Simulation summary

| crystal | symmetry | theory | result | measured |
|---|---|---|---|---|
| KTl3Br4 | Cmmm | r2SCAN shifted to the HSE06 gap with spin–orbit coupling | refractive index na at 589 nm 2.23; index of refraction along b at a wavelength of 589 nm 2.22; real part of the refractive index for E ∥ c at 589 nm 2.22 | - |
| C6H8Cu2I2N2 | P-1 | HSE06 | computed minimum direct energy gap 3.01 eV; bandgap calculated with spin–orbit coupling (SOC) 2.85 eV; computed min. direct gap (incl. SOC) 2.94 eV | - |
| Li2PbOsCl8 | P-1 | r2SCAN+rVV10 | hole effective mass along [001] 0.99 m0; hole effective mass at 11° from the normal to the ac plane 28 m0 | - |
| Ba3ZnSi2 | P21/c | HSE06 | computed Eg 0.80 eV | - |
| BaCaPd2As2 | P-3m1 | r2SCAN | elastic tensor component C11 139 GPa; elastic tensor component C12 81.1 GPa; elastic tensor component C13 38.1 GPa; elastic tensor component C33 83.6 GPa; elastic tensor component C44 27.9 GPa; elastic tensor component C14 5.9 GPa | - |
| TlEuMo2O8 | P4/nnc | r2SCAN | bulk modulus 52 GPa | - |
| LiSr2Al(CN2)4 | C2/c | r2SCAN | atomic volume 14.2 A^3/atom | - |
| AuSeBr | Pnma | r2SCAN+rVV10 | elastic tensor component C11 50.5 GPa; elastic tensor component C12 16.0 GPa; elastic tensor component C13 25.6 GPa; elastic tensor component C22 40.4 GPa; elastic tensor component C23 26.4 GPa; elastic tensor component C33 62.4 GPa | - |
| Ca3Au4P2 | C2/m | r2SCAN | 450 nm reflectance 46 %; 550 nm reflectance 49 %; 633 nm reflectance 47 %; 650 nm reflectance 46 % | - |
| Ga2AlN3 | Imm2 | GW (G₀W₀@r2SCAN) | computed minimum direct energy gap 4.19 eV; quasiparticle renormalization factor Z at the VBM 0.79; QP weight at the CBM 0.82; bandgap calculated with spin–orbit coupling (SOC) 4.19 eV; computed min. direct gap (incl. SOC) 4.19 eV | Ga2AlN3 (alloy, P63mc): band gap 4.09 eV (film, photoluminescence peak) |
| C26H32Cd2N6O12 | P-1 | r2SCAN+rVV10 shifted to the HSE06 gap | direct absorption onset at α = 1 μm⁻¹ 4.68 eV; computed absorption threshold measured from the band-gap energy 0.03 eV; direct absorption onset at α = 10 μm⁻¹ 4.72 eV; direct absorption coefficient at 589 nm 0.00 per μm; ideal solar cell efficiency η (thickness L = 0.5 μm, direct absorption) 0.0 % | - |
| TlBaO2Br | Cmcm | r2SCAN | electron effective mass along a 0.56 m0; electron effective mass along b 0.57 m0; electron effective mass along c 0.60 m0 | - |
| Rb2Pu2O7 | P21/c | r2SCAN+U | atomic volume 17.3 A^3/atom | - |
| Y5NiS4 | C2/m | r2SCAN | ⟨q_Bader⟩(Y) 1.72 e; ⟨q_Bader⟩(Ni) -2.16 e; ⟨q_Bader⟩(S) -1.62 e | - |
| NiRhPd2 | P4/mmm | r2SCAN | Ni–Pd nearest-neighbor distance 2.61 Å; Rh–Rh nearest-neighbor distance 2.70 Å | - |
| CeZr2F11 | Ibam | r2SCAN+U | energy separation to the next valence band of the same spin 0.00 eV | - |